Computed values

At the PET-MAD-S 1.6 (machine-learned potential) level, TaRuCN [P4/mmm] shows an elastic stiffness constant C44 of 25.59 GPa and a ν (Hill average) of 0.396.
At the WC level, zircon-type ZrSiO4 shows an atomic volume of 11 A^3/atom. In experiments on ZrSiO4 (I41/amd), the volume is 10.95 Å³/atom (diffraction).